Computed values

| crystal | space group | case | method | remark | result | experiment |
|---|---|---|---|---|---|---|
| hexagonal LuCuCd | P63/mmc, No. 194 | - | MS0 | - | formation energy -0.2 eV/atom | - |
| rhombohedral Na2HfWO6 | R-3, No. 148 | - | TPSSh | - | calculated smallest direct gap 3.287 eV | - |
| K3H2F | Immm | - | r2SCAN+D3(BJ) | - | volume 20 Å³/atom | - |
| monoclinic HfPb2 | P21/m, No. 11 | - | PET-OMAD-S (machine-learned potential) | - | highest zone-centre vibration of the computed cell 131.0 cm⁻¹ | - |
| trigonal ordered Hf0.5Ti0.5S0.25Se1.75 | P3m1, No. 156 | (0001) in-plane biaxial strain of +2% | rVV10 | - | volume 24 Å³/atom | - |
| AgIn3As2S2 | P-4m2 | at 1.5 GPa | rSCAN | - | calculated band gap 0.2 eV | - |
| rhombohedral germanium phosphide | R3m, No. 160 | in the SiP lattice | rev-vdW-DF2 | - | density of states within about 0.2 eV of the Fermi level 0.062 states/eV per atom | - |
| γ-TaNO | - | - | DFT-PBEsol | without LO-TO splitting | highest zone-center phonon frequency 949 cm-1 | TaNO (P21/c): highest zone-centre phonon = 835 cm⁻¹ (powder, Raman at ambient conditions) |
| cubic Ba2LaSbO6 | Fm-3m, No. 225 | in the Ba2HoSbO6 lattice | MACE-MPA-0 (machine-learned potential) | - | lowest optical phonon at the zone centre (negative if imaginary) -129.1 cm⁻¹ | - |
| orthorhombic ordered Sn0.5Ge0.5O2 | Pmmm, No. 47 | +4.5% [100] uniaxial strain | hybrid DFT (HSE06) | - | calculated band gap 2.4 eV | - |
| Y3AlN | Pm-3m | on the lattice of Sc3AlN | DFT (r2SCAN) | - | mean distance to the nearest neighbour 2.389 Å; mean distance from the Y site to its 2 nearest neighbours 2.206 Å | - |
| rhombohedral Na3WO3F3 | R3, No. 146 | - | DFT (r2SCAN) | - | elastic constant C33 73.19 GPa; elastic constant C44 29.36 GPa; Poisson's ratio (Hill average) 0.276; longitudinal speed of sound in a polycrystal 4.448 km/s; transverse speed of sound in a polycrystal 2.475 km/s; elastic Debye temperature 347.4 K | - |
| C11b Cr2Al | I4/mmm, No. 139 | under biaxial strain of +1.6% in the (110) plane, other dimensions fixed | MACE-MPA-0 (machine-learned potential) | - | energy relative to the unstrained cell 7.529 meV/atom; mean in-plane stress, positive in tension 5.694 GPa | - |
| monoclinic ScBrI2 | Cm, No. 8 | - | vdW-DF3-opt2 | - | volume 42 Å³/atom | - |
| rhombohedral ordered W1.5Mo1.5Al | R32, No. 155 | - | hybrid DFT (HSE06) | - | calculated band gap 0.0 eV | - |
| tetragonal RhAu | I41/amd, No. 141 | in the RhPt lattice | DFT (r2SCAN) | - | mean distance to the nearest neighbour 2.734 Å; mean distance from the Au site to its 12 nearest neighbours 2.737 Å | - |
| Pb3ZnSeTe3 | Amm2 | - | PET-OMAD-S (machine-learned potential) | - | bulk modulus 31 GPa | - |
| monoclinic LuTaSe4 | P2/c, No. 13 | - | DFT-PBEsol | - | volume 24 Å³/atom | - |
| tetragonal Ti5MoCo4 | P4/mmm, No. 123 | (110) in-plane biaxial strain of +0.75% | rMS-RPBEl | - | density of states within about 0.2 eV of the Fermi level 1.022 states/eV per atom | - |
| Rh5Co | P4/mmm | at 6 GPa | DFT-PBEsol | - | change in volume -2.036 % | - |
| zinc-blende CdSe | F-43m | -3% uniaxial strain along [111] | DFT-PBEsol | - | volume 28 Å³/atom | unstrained CdSe (P63mc): volume = 28.05 Å³/atom (diffraction) |
| orthorhombic NbVMo4 | Cmmm, No. 65 | - | DFT-PBEsol | - | volume 15 Å³/atom | - |
| ZnSb2 | I4122 | - | hybrid DFT (HSE06) | - | lowest optical phonon at the zone centre (negative if imaginary) 48.14 cm⁻¹ | - |
| orthorhombic Cd2TlPN4 | Pmn21, No. 31 | - | DFT-PBEsol | - | volume 14 Å³/atom | - |
| orthorhombic ordered W0.5Mo0.5O2 | Cmmm, No. 65 | - | DFT (r2SCAN) | - | lattice constant a 6.972 Å; lattice constant b 7.002 Å; lattice constant c 2.695 Å; density 8.677 g/cm³; mean distance to the nearest neighbour 1.963 Å; shortest distance from O to its first shell of neighbours 1.941 Å | - |
| tetragonal ordered K0.5Na0.5AlSi | P4mm, No. 99 | - | mBEEF | - | volume 23 Å³/atom | - |
| Pb2Sn2SeSTe2 | Pm | - | r2SCAN+rVV10+SOC | - | volume 30 Å³/atom | - |
| monoclinic Sc2AsS | C2/m, No. 12 | - | hybrid DFT (HSE06) | - | calculated band gap 0.0 eV | - |
| HfZrTiS6 | P312 | - | r2SCAN+D3(BJ) | - | lowest optical phonon at the zone centre (negative if imaginary) 60.33 cm⁻¹ | - |
| LaYCu2S4 | P-3m1 | +1.5% biaxial strain in the (11-20) plane | DFT (r2SCAN) | - | lowest optical phonon at the zone centre (negative if imaginary) 11.73 cm⁻¹; mean electronic relative permittivity 5.087; long-wavelength refractive index (mean over directions) 2.255 | - |
| WSiGe | P3212 | - | PET-OMat-S (machine-learned potential) | without LO-TO splitting | highest zone-center phonon frequency 348 cm-1 | - |
| orthorhombic K2CaCdBiSb | I212121, No. 24 | - | hybrid DFT (HSE06) | - | formation energy -0.7 eV/atom | - |